cubic K2LiAlF6 [Fm-3m] by r2SCAN → average volume per atom 11.9 A^3/atom; vs experiment: volume 12.06 Å³/atom (diffraction)
Pb3 Rh2 Sn1 [#224] by LDA (VWN) (remark: doubtful: it includes the strain energy of another functional's geometry) → energy relative to the composition-weighted average of RhSn2 and RhPb2 in their Fm-3m forms 19.93 meV atom⁻¹
PtCl3I [C2/m], +1.2% biaxial strain in the (001) plane by r²SCAN+D3(BJ) (remark: doubtful: this method may have relaxed the cell to another structure than the given one) → minimum optical phonon frequency ω_min at the Γ point (imaginary modes negative) 49.05 cm⁻¹
rock-salt YN [Fm-3m], +3.6% shear strain between [001] and [110] by SG4 → minimum optical phonon frequency ω_min at the Γ point (imaginary modes negative) 179.8 cm⁻¹